Calculated properties

Q: What does r2SCAN+U give for Bi2AlCrO6 (bismuth aluminum chromium oxide) (space group R3)?
A: The volume per atom is 11.6 Å³ per atom.

Task: estimate the r2SCAN result for MnSnP2 (manganese tin phosphide) (space group I-42d).
Answer: volume per atom 23.4 Å³ per atom

Q: What does HSE06 give for Li3NbS4 (space group I-42m)?
A: The volume per atom is 21.7 Å³ per atom.

Task: estimate the PBE result for intermetallic WIrGa (space group F-43m).
Answer: volume per atom 17.5 Å³ per atom

Q: What does PBE give for CrH2 (space group Fm-3m) (no spin)?
A: The volume per atom is 5.7 Å³ per atom.

Q: What does r2SCAN+rVV10 give for Li4CuAlSe4 (lithium copper aluminum selenide) (space group Pmmn)?
A: The volume per atom is 19.9 Å³ per atom.

Q: What does r2SCAN give for LuU2O6 (lutetium uranium oxide) (space group P-1)?
A: The volume per atom is 12.8 Å³ per atom.

Task: estimate the r2SCAN+D4 result for Si3Br7 (space group R-3).
Answer: volume per atom 30.8 Å³ per atom

Q: What does r2SCAN give for NbWMo (space group Fmm2)?
A: The volume per atom is 16.4 Å³ per atom.

Task: estimate the r2SCAN result for intermetallic CoNi2ZnAl2 (space group P4/mmm).
Answer: volume per atom 11.5 Å³ per atom

Task: estimate the r2SCAN+rVV10 result for K2PtCl6-type Cs2TcCl6.
Answer: volume per atom 29.1 Å³ per atom

Task: estimate the r2SCAN result for NaTmTe2 (sodium thulium telluride) (space group R-3m).
Answer: volume per atom 30.9 Å³ per atom

Q: What does r2SCAN give for intermetallic V2Re3Ru2Al3 (space group P4mm) (NSP calculation)?
A: The volume per atom is 13.8 Å³ per atom.

Q: What does r2SCAN give for intermetallic LaYPd6 (space group Fm-3m)?
A: The volume per atom is 17.8 Å³ per atom.

Task: estimate the r2SCAN+rVV10 result for MnPtTe2S (space group P-3m1).
Answer: volume per atom 23.5 Å³ per atom

Task: estimate the r2SCAN result for Ti3Ga (space group I4/mmm).
Answer: volume per atom 16.3 Å³ per atom
In experiments on Ti3Ga (P63/mmc), the volume is 16.54 Å³/atom (diffraction).

Q: What does PBE0 give for normal spinel Mg2TiO4?
A: The volume per atom is 10.5 Å³ per atom.

Q: What does r2SCAN+U give for Sr4Sn3VO12 (space group P21)?
A: The volume per atom is 12.9 Å³ per atom.

Q: What does r2SCAN+U give for NaMnPd2O6 (space group C2/m)?
A: The volume per atom is 13.3 Å³ per atom.

Q: What does PBE give for ordered Mg0.5Zn0.5SiO3 (space group C2/c)?
A: The volume per atom is 11.4 Å³ per atom.

Q: What does r2SCAN+rVV10 give for Lu2(SO4)3 (space group C2)?
A: The volume per atom is 14.6 Å³ per atom.

Task: estimate the r2SCAN+rVV10 result for In5S5Cl (space group P21/m).
Answer: volume per atom 23.8 Å³ per atom
Measurements on it find a volume of 23.65 Å³/atom (diffraction).

Q: What does r2SCAN give for ScUO4 (space group P4/mmm)?
A: The volume per atom is 11.7 Å³ per atom.

Q: What does r2SCAN give for KCN (space group Imm2)?
A: The volume per atom is 22.7 Å³ per atom.

Task: estimate the HSEsol result for SrHI (space group P4/nmm).
Answer: volume per atom 25.5 Å³ per atom
Measurements on it find a volume of 26.91 Å³/atom (diffraction).

Q: What does r2SCAN+U give for Rb6V11O28 (rubidium vanadium oxide) (space group P1)?
A: The volume per atom is 15.6 Å³ per atom.

Q: What does PBE give for NdPtGe (space group Imm2)?
A: The volume per atom is 21.1 Å³ per atom.

Task: estimate the r2SCAN+rVV10 result for Rb(HF)F·H2O (space group Pc).
Answer: volume per atom 11.4 Å³ per atom

Q: What does r2SCAN give for B3 CaO?
A: The volume per atom is 17.7 Å³ per atom.
Experiment gives CaO (Fm-3m) a volume of 13.92 Å³/atom (300 K, diffraction).

Task: estimate the PBE result for Ni2TaGa (space group Fm-3m).
Answer: volume per atom 13.4 Å³ per atom
As measured, it has a volume of 13.05 Å³/atom (diffraction).

Q: What does r2SCAN give for Ba2ZnP2 (space group Ibam)?
A: The volume per atom is 28.7 Å³ per atom.

Task: estimate the r2SCAN+rVV10 result for TlAu4I5 (thallium gold iodide) (space group P-421m).
Answer: volume per atom 33.1 Å³ per atom